How well do first-principles methods describe Bi4MnS7 (C2/m)?

Volume. Calculations give 24.83 Å³/atom with r²SCAN, 24.17 Å³/atom with r²SCAN+rVV10 and 25.09 Å³/atom with GGA-PBE. In the lab it is 24.44 Å³/atom (293 K, diffraction).